PBE run on B1 LaP finished: volume per atom = 27.7 Å³ per atom [experimental value: volume 27.34 Å³/atom (diffraction)]
r2SCAN run on AsGe2P3Zn2 (space group C2) (remark: doubtful) finished: m_e* = 0.23 m0
LDA run on S2Se4Sn3 (space group Cm), 2D sheet, 2-layer finished: direction-averaged hole mass m_h (harmonic mean) = 0.333 m0
r2SCAN run on CLi4N3PSi (space group Amm2) (remark: doubtful) finished: direction-averaged hole mass m_h (harmonic mean) = 0.907 m0
PBEsol run on Pt2Si (space group P-62m) finished: mean density of states in a window of roughly ±0.4 eV centred on E_F = 0.214 states/eV per atom
PBEsol run on F3LiV (space group R3c) finished: m_e* = 0.60 m0
LDA run on Cl8MgMnZn2, 2D sheet finished: VBM depth below vacuum = 6.24 eV
r2SCAN run on AlO3Y, (11-20)-oriented film, thickness t ≈ 8 Å (ordered-cell indices), S substitution at the outermost O sites finished: conduction band minimum below the vacuum level = 4.19 eV
LDA run on corundum-type Ga2O3(0001) slab, 13.4 Å thick film finished: VBM depth below vacuum = 7.22 eV
r2SCAN run on bcc In(111) slab, 9.7 Å thick film finished: WF = 4.05 eV [experimental value: In (I4/mmm): work function 4.1 eV]
PBEsol run on AlCu3(010) slab (space group P2_1/m), 6.7 Å thick film finished: calculated E_gap = 0.00 eV
PBEsol run on Al5Co2Ni3 (space group Cmmm), neutral Ni antisite on the Al site (NiAl) (next to 6 Co and 2 Ni), periodic cell with 40 atoms finished: average nearest-neighbor outward relaxation at the defect site = -0.002 Å, maximum host-atom displacement = 0.039 Å
PET-OMAD-S (machine-learned potential) run on ordered Hf0.5Ti0.5N (space group Pmmn) finished: Hill-averaged shear modulus G_H = 151.9 GPa, Hill Young's modulus E_H = 381.9 GPa, ν_H = 0.257, polycrystalline longitudinal sound velocity = 6.770 km/s, shear sound speed (polycrystalline) = 3.871 km/s, θ_D from elastic constants = 586.3 K
PBEsol run on GeSi5N8 (space group I-4), Ga substituting for Si (site 1 of 2), 1 in 10 finished: lattice parameter along the a axis = 6.554 Å, lattice parameter c = 6.573 Å, mean dopant–neighbour distance over the 4 closest atoms = 1.900 Å, ΔV_atom/V_atom = 2.077 %
rigid-ion Morse (force field) run on Ca2O6SiTi (space group P4/mmm) finished: volume per atom = 10.5 Å³ per atom [experimental value: Ca2O6SiTi (Fm-3m): volume 10.17 Å³/atom (diffraction)]
HSE06 run on lonsdaleite Ge(0001) slab, 16.8-Å-thick slab passivated with hydrogen finished: conduction band minimum below the vacuum level = 4.04 eV